We ran AM05 on InGaAl4N2As4 [No. 8] (remark: doubtful: it includes the strain energy of another functional's geometry) and found that its excess enthalpy over a mechanical mixture of P3m1 InAl2NAs2 and P3m1 GaAl2NAs2 is -4.908 meV atom⁻¹. When Mo5Cu [No. 123] is calculated with PBEsol, the ρ_ph(300 K) in the ab plane is 44.95 micro-ohm cm, the phonon contribution to the c-axis resistivity at room temperature is 34.00 micro-ohm cm, the electron-phonon coupling strength λ is 1.239 and the electron mean free path λ (300 K) is 3.098 nm. When Pb6HgSe7 [No. 139] is calculated with PBEsol, the E_form is -0.5 eV per atom. When Co3Ni [No. 221] (P = 4.5 GPa) is calculated with HSE06, the average volume per atom is 11 Å³ per atom. When ZnAlInTiO6 [No. 146] is calculated with r2SCAN, the average volume per atom is 10 Å³ per atom. When bixbyite Ga2O3 is calculated with r2SCAN, the ρ is 6.264 g/cm3, the average nearest-neighbour interatomic distance is 1.938 angstrom, the unit-cell parameter a is 9.264 angstrom and the average of the 6 shortest interatomic distances from the Ga site is 1.997 angstrom. Measurements on Ga2O3 (Ia-3) find a = 9.255 Å (film, X-ray diffraction). Measurements on Ga2O3 (α, R-3c) find a density of 6480 kg/m³, or 6.48 g/cm³. We ran evGW0@r2SCAN on RuAl2 [Fddd] (+1.5% uniaxial strain along [010], other dimensions held) and found that its calculated E_g is 1.1 eV. Experimentally, unstrained RuAl2 (Fddd) has a band gap of 0.3 eV (polycrystal, 95% dense, Arrhenius fit of resistivity above 500 K). We ran HSE06 on CdZnTe2 [No. 160] and found that its calculated E_g is 1.6 eV. When PdGeS4 [No. 10] (P = 2 GPa) is calculated with HSE06, the calculated E_g is 0.7 eV. When WPd2 [No. 71] (+1% isotropic strain within the (001) plane) is calculated with EAM (force field), the E_strain is 2.777 meV atom⁻¹ and the half-trace of the in-plane stress tensor (compression negative) is 2.749 GPa. We ran HSE06 on Nb3CoAl3Si2 [No. 189] and found that its E_form is -0.5 eV per atom. We ran r2SCAN on TiS2 [Pca21] and found that its E_form is -1.3 eV per atom. Experiment gives TiS2 (hexagonal, P-3m1) a formation enthalpy of -407.1 kJ/mol (298 K).